Calculated properties

| Crystal | Space group | Case | Functional | Remark | Result | measured |
|---|---|---|---|---|---|---|
| monoclinic Ti2Na2O5 | C2/m | - | r²SCAN | without LO-TO splitting | maximum zone-center phonon frequency (no LO-TO splitting) 913 1/cm | - |
| hexagonal ZnMg5O6 | P-6m2 | +2% (11-20) biaxial strain, out-of-plane dimension fixed | WC | - | calculated E_g 2.54 eV | - |
| tetragonal Pt3W2Nb | P4/mmm | - | r²SCAN | - | electron-phonon resistivity at 300 K 21.3 uOhm cm | - |
| tetragonal In5CuY | P4/mmm | - | SevenNet-l3i5 (machine-learned potential) | - | average volume per atom 23.9 Å³ per atom | - |
| tetragonal In3NiLa | I-4m2 | - | GGA-PBEsol | - | density of states within about 0.2 eV of the Fermi energy 0.641 states/eV per atom | - |
| Ba3MoO6 | C2/m | - | AM05 | - | E_f -2.52 eV/atom | - |
| monoclinic Ag3C3N3Te2S | Cm | - | r²SCAN | - | calculated E_g 2.27 eV | - |
| monoclinic Ca5SeS3Te | Cm | - | HSE | - | calculated E_g 2.93 eV | - |
| Rh2PdSn | I4/mmm | - | GGA-PBEsol | - | C13 191.0 GPa; C33 270.6 GPa; C44 112.0 GPa; direction-averaged Drude plasma frequency 4.736 eV; ab-plane unscreened plasma frequency 4.377 eV; ω_p ∥ c 5.383 eV | - |
| cubic AgIrHfSc | F-43m | - | GGA-PBEsol | - | density of states within about 0.2 eV of the Fermi energy 0.739 states/eV per atom; mean Fermi speed 4.009 10⁵ m/s; isotropic shear modulus μ (Hill approximation) 40.52 GPa; aggregate Young's modulus Y (VRH) 111.9 GPa; C11 187.5 GPa; C12 139.6 GPa | - |
| cubic AlLiIrZr | F-43m | keeping the ZrIrCuAl lattice | SevenNet-l3i5 (machine-learned potential) | - | lowest zone-center optical phonon frequency (negative if imaginary) 109.2 1/cm | - |
| triclinic Au4Se4Br3Cl | P1 | - | HSE06+D3(BJ) | - | average volume per atom 26.2 Å³ per atom | - |
| rutile-type ZrO2 | P42/mnm | - | GGA-PBEsol | - | bulk modulus B_0 211 GPa | ZrO2 (P21/c): bulk modulus 187 GPa (single crystal, average of single-crystal elastic constants from Brillouin scattering) |
| rhombohedral AlTi2InSb4 | R3m | - | r²SCAN | - | ρ_calc 5.232 g/cm3; mean NN distance 2.747 Å; a-axis length 4.575 Å; lattice parameter c 38.06 Å; average Ti-site bond length (4 nearest neighbors) 2.798 Å | - |
| rhombohedral Cd4SSeTe2 | R3m | - | r²SCAN | - | calculated E_g 0.51 eV | - |
| monoclinic SnCdAg2S4 | Pm | - | GAM | without LO-TO splitting | maximum zone-center phonon frequency (no LO-TO splitting) 342 1/cm | - |
| Au3Ag2 | C2/m | +2.4% biaxial strain in the (001) plane, other dimensions held | SevenNet-l3i5 (machine-learned potential) | - | lowest zone-center optical phonon frequency (negative if imaginary) 49.54 1/cm | - |
| VHf2S2Se4 | C2 | on the lattice of SnHf2S2Se4 | HSE | doubtful | calculated E_g 0.29 eV | - |
| orthorhombic Li2K3I5 | Imm2 | - | GGA-PBEsol | - | E_f -1.50 eV/atom | - |
| cubic Ba2SiGeO6 | Fm-3m | - | r²SCAN | without LO-TO splitting | maximum zone-center phonon frequency (no LO-TO splitting) 681 1/cm | - |
| tetragonal NbTaGe | I4mm | keeping the TaNbSn lattice | r²SCAN | - | mean NN distance 2.924 Å; average Ge-site bond length (10 nearest neighbors) 2.948 Å | - |
| tetragonal PdMn2V3 | P4/mmm | - | r²SCAN | - | density of states within about 0.4 eV of the Fermi energy 0.718 states/eV per atom; highest zone-center phonon frequency of the computed cell 350.0 1/cm | - |
| tetragonal NiNb5 | P4/mmm | - | HSE | - | density of states within about 0.2 eV of the Fermi energy 0.877 states/eV per atom; isotropic shear modulus μ (Hill approximation) 27.71 GPa; aggregate Young's modulus Y (VRH) 79.22 GPa; C11 243.5 GPa; C12 186.2 GPa; C13 140.4 GPa | - |
| tetragonal RuHf2Ta2 | I4/mmm | - | GGA-PBEsol | - | bulk modulus B_0 157 GPa | - |
| trigonal MoGeC2 | P3m1 | - | vdW-DF-C09 | doubtful: it includes the strain energy of another functional's geometry | E_f 0.52 eV/atom | - |
| β-HgS | - | - | GGA-PBEsol | without LO-TO splitting | maximum zone-center phonon frequency (no LO-TO splitting) 170 1/cm | HgS (F-43m): highest zone-centre phonon 177 cm⁻¹ (film, optical spectra) |
| orthorhombic Zn2CuPd | Pmmn | - | r²SCAN | - | electron-phonon resistivity at 300 K 5.9 uOhm cm | - |
| rhombohedral PbSrNa2I6 | R3 | - | GGA-PBEsol | doubtful | electron band mass 1.19 m0 | - |
| hexagonal SbCu | P63/mmc | - | vdW-DF3-opt2 | doubtful: it includes the strain energy of another functional's geometry | E_f 0.04 eV/atom | - |
| tetragonal Li3Zn | I4/mmm | - | HSE | - | calculated E_g 0.00 eV | - |
| monoclinic AgCu3Rb2Fr2Te4 | Cm | - | r²SCAN+rVV10 | - | m_h* (harmonic average over directions) 0.207 m0; enthalpy of mixing ΔH_mix from the P-3m1 end members FrRbAg2Te2 and FrRbCu2Te2 10.69 meV atom⁻¹ | - |
| tetragonal Zn2SSe | P-4m2 | biaxially strained by +1.6% in the (001) plane | Stillinger-Weber (force field) | - | strain energy per atom 3.432 meV atom⁻¹; avg. in-plane stress (+ = tension) 1.595 GPa | - |